formula & symmetry & theory & remark & result & lab value \\
\hline
Tutton's salt K2Zn(SO4)2·6H2O & - & r2SCAN & - & calculated dE_g^dir/d ln V -4.00 eV; inverse volume compressibility 28.1 GPa & - \\
C28H32Br2CuN8O2 & P-1 & r2SCAN+rVV10 & - & calculated dE_g^dir/d ln V 0.62 eV; inverse volume compressibility 13.1 GPa & - \\
Ag2BiAlSe4 & Pmn21 & r2SCAN+rVV10 & - & calculated dE_g^dir/d ln V 3.12 eV; inverse volume compressibility 33.6 GPa & - \\
SrRu(PO4)2 & C2/m & r2SCAN & - & calculated dE_g^dir/d ln V -0.31 eV; relative change in magnetic moment per unit volumetric strain, (dM/M)/(dV/V) 0.03; inverse volume compressibility 68.6 GPa & - \\
Zn2SiTe4 & I-42m & r2SCAN+rVV10 & - & calculated dE_g^dir/d ln V 1.22 eV; inverse volume compressibility 35.8 GPa & - \\
Pr2(C2O4)3·6H2O & P-1 & r2SCAN+rVV10 & 4f levels left out & calculated dE_g^dir/d ln V 0.35 eV; inverse volume compressibility 26.9 GPa & - \\
NaNdSe2 & R-3m & r2SCAN+rVV10 & 4f levels left out & calculated dE_g^dir/d ln V 2.06 eV; inverse volume compressibility 39.8 GPa & - \\
C10H16O4 & P-1 & r2SCAN+rVV10 & - & calculated dE_g^dir/d ln V -3.05 eV; inverse volume compressibility 14.7 GPa & - \\
CuV2O6 (copper metavanadate) & P-1 & r2SCAN & - & calculated dE_g^dir/d ln V 1.23 eV; relative change in magnetic moment per unit volumetric strain, (dM/M)/(dV/V) 0.09; inverse volume compressibility 14.1 GPa & - \\
CuZn2GaTe4 & I-42m & r2SCAN+rVV10 & - & calculated dE_g^dir/d ln V -4.65 eV; inverse volume compressibility 54.9 GPa & - \\
YBi3O6 & R-3 & r2SCAN & - & calculated dE_g^dir/d ln V 2.02 eV; inverse volume compressibility 53.5 GPa & - \\
cubic perovskite RbPbF3 & Pm-3m & r2SCAN & - & calculated dE_g^dir/d ln V 4.32 eV; inverse volume compressibility 45.3 GPa & - \\
Na5SnP3 & P21/c & r2SCAN & - & calculated dE_g^dir/d ln V -3.03 eV; inverse volume compressibility 32.1 GPa & - \\
ramsdellite titanium dioxide & - & r2SCAN & - & calculated dE_g^dir/d ln V -2.00 eV; inverse volume compressibility 81.6 GPa & bulk modulus = 309 GPa (quasi-hydrostatic compression in a laser-heated diamond anvil cell) \\
KV6O11 & P21 & r2SCAN+U & - & calculated dE_g^dir/d ln V 0.84 eV; relative change in magnetic moment per unit volumetric strain, (dM/M)/(dV/V) 0.15; inverse volume compressibility 177 GPa & - \\
YBi2TaO7 & Imma & r2SCAN & - & calculated dE_g^dir/d ln V -1.18 eV; inverse volume compressibility 149 GPa & - \\
C6H8Br2HgN2 & P-1 & r2SCAN+rVV10 & - & calculated dE_g^dir/d ln V 1.04 eV; inverse volume compressibility 11.8 GPa & - \\
K2Zr2O5 & Pnna & r2SCAN & - & calculated dE_g^dir/d ln V -1.51 eV; inverse volume compressibility 84.8 GPa & - \\
PtP2S6 & R3 & r2SCAN+rVV10 & - & calculated dE_g^dir/d ln V 0.67 eV; inverse volume compressibility 24.6 GPa & - \\
In3Sb5O12 & I-43m & r2SCAN & - & calculated dE_g^dir/d ln V -6.75 eV; inverse volume compressibility 80.6 GPa & - \\
SrCuCrS3 & P21/m & r2SCAN & - & calculated dE_g^dir/d ln V -1.01 eV; relative change in magnetic moment per unit volumetric strain, (dM/M)/(dV/V) 0.30; inverse volume compressibility 64.3 GPa & - \\
ScRhTe & F-43m & r2SCAN & - & calculated dE_g^dir/d ln V -6.98 eV; inverse volume compressibility 121 GPa & - \\
MoS2 (molybdenum disulfide) & P-6m2 & r2SCAN+rVV10 & - & calculated dE_g^dir/d ln V -0.84 eV; inverse volume compressibility 29.7 GPa & MoS2 (P63/mmc): bulk modulus = 53.4 GPa \\
Ca2SnS3 & P-3m1 & r2SCAN & - & calculated dE_g^dir/d ln V 0.59 eV; inverse volume compressibility 60.2 GPa & - \\
NaCa2ReN4 & Pmn21 & r2SCAN & - & calculated dE_g^dir/d ln V 0.04 eV; inverse volume compressibility 50.8 GPa & - \\
monoclinic lanthanum scandium borate & C2/c & r2SCAN & - & calculated dE_g^dir/d ln V -5.49 eV; inverse volume compressibility 145 GPa & - \\
Mn2FeGaO6 & P1 & r2SCAN+U & - & calculated dE_g^dir/d ln V 2.81 eV; relative change in magnetic moment per unit volumetric strain, (dM/M)/(dV/V) 0.26; inverse volume compressibility 185 GPa & - \\
AgAlGeS4 & I-4 & r2SCAN & - & calculated dE_g^dir/d ln V 0.66 eV; inverse volume compressibility 40.0 GPa & - \\
MgAl2Te4 & I-42m & r2SCAN+rVV10 & - & calculated dE_g^dir/d ln V -1.57 eV; inverse volume compressibility 33.1 GPa & - \\
CsHoZnTe3 & Cmcm & r2SCAN+rVV10 & 4f levels left out & calculated dE_g^dir/d ln V 1.03 eV; inverse volume compressibility 22.1 GPa & - \\